| Crystal | Space group | Case | Theory | Remark | Result | measured |
|---|---|---|---|---|---|---|
| Cu6Co3TiZr2 | Fmmm | +1.6% biaxial strain in the (001) plane | r2SCAN+rVV10 | - | density of states within about 0.4 eV of the Fermi energy 0.353 states/eV per atom; energy relative to the unstrained structure 4.601 meV atom⁻¹; average of the two in-plane principal stresses (tension taken as positive) 3.684 GPa | - |
| Na2Se | Pn-3m | on the lattice of Ag2Se | AM05 | - | hole effective mass (harmonic mean over directions) 0.849 m0; elastic modulus C11 27.55 GPa; elastic modulus C12 44.64 GPa; elastic modulus C44 -7.26 GPa | - |
| Ni3CoTi4Si4 | Pm | - | GGA-PBEsol | - | mean atomic volume 12.8 Å³/atom | - |
| TiHf2NbO8 | Cm | - | SevenNet-l3i5 (machine-learned potential) | - | bulk modulus B 174 GPa | - |
| Al4CuNiCo2 | Pmm2 | - | GGA-PBEsol | - | ΔE_f -0.53 eV/atom | - |
| Sr2LuAsO6 | C2/m | - | GGA-PBEsol | - | Hill-averaged shear modulus G_H 55.00 GPa; VRH-averaged elastic modulus E 148.0 GPa; Hill-averaged Poisson ratio 0.346; v_L (polycrystal) 5.829 km s⁻¹; transverse elastic wave velocity in the polycrystal 2.830 km s⁻¹ | - |
| SrBaO4 | C2/m | at 8 GPa | GGA-PBEsol | - | median energy of optical transitions 9.795 eV | - |
| NbW3S7Se | P3m1 | at 1 GPa | GFN1-xTB (tight binding) | - | mean atomic volume 16.8 Å³/atom | - |
| AgPd2Zn | Fm-3m | - | DFT-LDA | - | density of states within about 0.2 eV of the Fermi energy 0.193 states/eV per atom | - |
| arsenic monosulfide (AsS) | C2/c | - | rev-vdW-DF2 | - | unit cell dimension a 10.07 Å; b lattice parameter 8.738 Å; c lattice constant 9.283 Å; ρ 3.576 g/cm3; average nearest-neighbor distance ⟨d_NN⟩ 2.275 Å; conventional unit cell angle β 103.4 ° | a = 9.956, b = 9.308, c = 8.869 Å (single crystal, 298 K, single-crystal X-ray diffraction, on the paper's own axes); AsS (realgar, P21/c): density 3.48 g/cm³ (specific gravity) |
| MoTa7 | R-3m | - | DFT-LDA | - | density of states within about 0.2 eV of the Fermi energy 1.143 states/eV per atom | - |
| C8H6Br4 | P-1 | - | r2SCAN+D3(BJ) | - | unit cell dimension a 4.305 Å; b lattice parameter 7.375 Å; c lattice constant 8.751 Å; ρ 2.665 g/cm3; average nearest-neighbor distance ⟨d_NN⟩ 1.343 Å | a = 4.354, b = 7.367, c = 8.714 Å (single crystal, 100 K, single-crystal X-ray diffraction, on the paper's own axes) |
| AgCo | R-3m | +1.6% biaxial strain in the (0001) plane, other dimensions held | GGA-PBEsol | - | calculated energy band gap 0.00 eV | - |
| Ga2ZnCu | Cmcm | - | optB88-vdW | doubtful: it includes the strain energy of another functional's geometry | ΔE_f 0.03 eV/atom | - |
| HfCrRuAl | F-43m | spins parallel | WC | - | maximum spin magnetic moment on a single atom 2.664 μ_B | - |
| Ni4Fe5Si3 | C2/m | - | N12 | - | density of states within about 0.4 eV of the Fermi energy 0.869 states/eV per atom; degree of spin polarisation around E_F -26.30 %; maximum spin magnetic moment on a single atom 2.371 μ_B | - |